Calculated properties

| formula | space group | case | measured | functional | remark | bulk modulus [GPa] |
|---|---|---|---|---|---|---|
| Fe2CoNi2 | R-3m | - | - | MACE-MPA-0 (machine-learned potential) | - | 166 |
| orthorhombic Hg3Sb | Pmmm | - | - | PET-OMat-S (machine-learned potential) | - | 31 |
| monoclinic MgZnO2 | Cm | - | - | PET-MAD-S 1.6 (machine-learned potential) | - | 132 |
| rock-salt GaAs | - | - | GaAs (cubic, F-43m): bulk modulus 75 GPa | DFT (PBE) | - | 67 |
| CsCl-type TiZn | - | - | - | DFT (PBE) | - | 113 |
| PdSe | Fm-3m | - | - | DFT (PBEsol) | - | 130 |
| trigonal Al4TeSeS2 | P3m1 | in the Ga4TeSeS2 lattice | - | MACE-MPA-0+D3(BJ) (machine-learned potential) | - | 31 |
| zinc-blende SiC | - | - | bulk modulus 221 GPa (zinc-blende (B3, 3C), powder, 300 K, in situ synchrotron XRD) | DFT (PBE) | - | 212 |
| cubic K2ReI6 | Fm-3m | - | - | PET-OMat-S (machine-learned potential) | not the ground state | 11 |
| Pd | - | - | bulk modulus 181 GPa | DFT (PBEsol) | doubtful | 206 |
| cubic Na3PS4 | - | - | - | DFT-LDA | - | 33 |
| orthorhombic SbTe2I | Pmma | - | - | PET-MAD-S 1.6 (machine-learned potential) | - | 22 |
| cubic Sn3SiC4 | P-43m | - | - | SevenNet-l3i5 (machine-learned potential) | - | 133 |
| InAl6 | C2/m | - | - | PET-OMat-S (machine-learned potential) | - | 57 |
| cubic MgSc | Pm-3m | in the MgAg lattice | - | PET-MAD-S 1.6 (machine-learned potential) | - | 105 |
| Ba2NbSnO6 | P4/mmm | - | - | MACE-MPA-0 (machine-learned potential) | - | 108 |
| L12 NbRu3 | - | - | - | DFT (PBE) | - | 276 |
| trigonal PbGe2SeTe2 | P3m1 | - | - | MACE-MPA-0 (machine-learned potential) | - | 29 |
| monoclinic ScInNb2O8 | P2 | - | - | MACE-MPA-0 (machine-learned potential) | - | 156 |
| orthorhombic Al3P2As | Imm2 | - | - | PBE+D4 | - | 83 |
| GaAlSb2 | Pmn21 | - | - | SevenNet-l3i5 (machine-learned potential) | - | 36 |
| rock-salt MgTe | - | - | - | DFT (PBEsol) | - | 50 |
| cubic perovskite SrTaO3 | Pm-3m | - | - | rev-vdW-DF2 | - | 192 |
| Ni4TiSiO8 | F-43m | - | - | DFT (PBEsol) | - | 208 |
| orthorhombic CrReCo2P2 | Pmn2_1 | - | - | PET-OMat-S (machine-learned potential) | - | 235 |
| rhombohedral Sn3Si7 | R3m | - | - | DFT (PBEsol) | - | 70 |
| tetragonal Cd2HgTe3 | I-4m2 | - | - | PET-OMat-S+D3(BJ) (machine-learned potential) | - | 38 |
| ErNbO4 | Cmmm | - | - | MACE-MPA-0 (machine-learned potential) | - | 164 |
| SnCuO2 | P4mm | - | - | DFT-LDA | - | 47 |
| tetragonal LaZn2SnAs | P4/nmm | - | - | PET-OMat-S (machine-learned potential) | - | 61 |
| fluorite-type SnO2 | Fm-3m | - | SnO2 (P42/mnm): bulk modulus 205 GPa | SevenNet-0 (machine-learned potential) | - | 194 |
| cubic Li6ZnCl8 | Fm-3m | - | - | SevenNet-0 (machine-learned potential) | - | 33 |